CdGaAlTe4 (space group I-4, no. 82) by HSE06 hybrid DFT => average volume per atom 32.9 A^3/atom
BaCu2As2 (space group P-3m1, no. 164) by r2SCAN meta-GGA => average volume per atom 22.1 A^3/atom
CsInSiS4 (space group C2, no. 5) by r2SCAN+rVV10 => average volume per atom 30.1 A^3/atom
CsZnScSe3 (space group Cmcm) by r2SCAN meta-GGA => average volume per atom 28.3 A^3/atom
potassium perrhenate (space group C2/m, no. 12) by r2SCAN meta-GGA => average volume per atom 17.1 A^3/atom; vs expt.: KReO4 (I41): volume 16.84 Å³/atom (diffraction)
RbSrAu2Sb2 (space group P-6m2, no. 187) by r2SCAN+rVV10 => average volume per atom 30.9 A^3/atom
dicobalt phosphide (space group Fm-3m, no. 225) by r2SCAN meta-GGA => average volume per atom 11.1 A^3/atom; vs expt.: Co2P (Pnma): volume 10.92 Å³/atom (diffraction)
SrCu2P4 (space group I4/mmm) by r2SCAN meta-GGA => average volume per atom 18.5 A^3/atom
Y2Zr2TcH6 (space group I4/mmm, no. 139) by r2SCAN meta-GGA => average volume per atom 12.0 A^3/atom
NiCr2S4 (space group C2/m, no. 12) by r2SCAN+rVV10 => average volume per atom 16.1 A^3/atom
Pd3Ag5Cd8 (space group P4/mmm, no. 123) by r2SCAN meta-GGA => average volume per atom 18.0 A^3/atom
LiNi2Al4 (space group P4/mmm, no. 123) by r2SCAN meta-GGA => average volume per atom 13.5 A^3/atom
MgIn2F4 (space group I4/mmm) by r2SCAN+rVV10 => average volume per atom 16.0 A^3/atom
KInCl2F2 (space group Cmcm, no. 63) by r2SCAN meta-GGA => average volume per atom 23.3 A^3/atom
LaIr2Ga2 (space group I4/mmm, no. 139) by DFT (PBE) => average volume per atom 19.1 A^3/atom
Li11Si6As5Te22 (space group C2) by r2SCAN+rVV10 => average volume per atom 28.2 A^3/atom
lithium fluoride (space group P6_3/mmc, no. 194) by r2SCAN meta-GGA => average volume per atom 8.3 A^3/atom; vs expt.: LiF (Fm-3m): volume 8.17 Å³/atom (diffraction)
Mg3Pt3Ge2Bi (space group I-4m2, no. 119) by r2SCAN meta-GGA => average volume per atom 19.8 A^3/atom
Zn2SeCl2 (space group I-4m2, no. 119) by r2SCAN+D4 => average volume per atom 23.7 A^3/atom
CsCl-type LaCd by DFT (PBEsol) => average volume per atom 28.8 A^3/atom; vs expt.: volume 29.89 Å³/atom (diffraction)
CuZnSb (space group F-43m) by r2SCAN meta-GGA => average volume per atom 20.0 A^3/atom
CaTe (space group F-43m) by r2SCAN+rVV10 => average volume per atom 43.7 A^3/atom; vs expt.: CaTe (Fm-3m): volume 31.93 Å³/atom (diffraction)
Mg2Ti2AlB10 (space group P6/mmm) by r2SCAN meta-GGA => average volume per atom 8.9 A^3/atom
Mo4ReC5 (space group P-6m2, no. 187) by r2SCAN meta-GGA => average volume per atom 10.2 A^3/atom
Sc2Zr4O2Se9 (space group C2/m, no. 12) by r2SCAN+rVV10 => average volume per atom 23.4 A^3/atom
KPdTlAs2 (space group Cmcm, no. 63) by r2SCAN+rVV10 => average volume per atom 26.4 A^3/atom
NaInBr3 (space group R-3, no. 148) by optB86b-vdW => average volume per atom 31.4 A^3/atom
NaAlSeS (space group Cc, no. 9) by r2SCAN+rVV10 => average volume per atom 23.8 A^3/atom
YCuC (space group P6_3/mmc, no. 194) by r2SCAN meta-GGA => average volume per atom 13.8 A^3/atom
RbVTeO6 (space group C2, no. 5) by r2SCAN meta-GGA => average volume per atom 14.0 A^3/atom
PbSbO2I (space group Cmcm) by r2SCAN+rVV10 => average volume per atom 21.6 A^3/atom
CoNi2Ga2Ge (space group Cmmm, no. 65) by r2SCAN meta-GGA => average volume per atom 13.8 A^3/atom